{"formula": "B2 YAg", "xc": "GGA-PBEsol", "volume [A^3/atom]": 23, "observed": "volume = 23.52 Å³/atom (diffraction)"}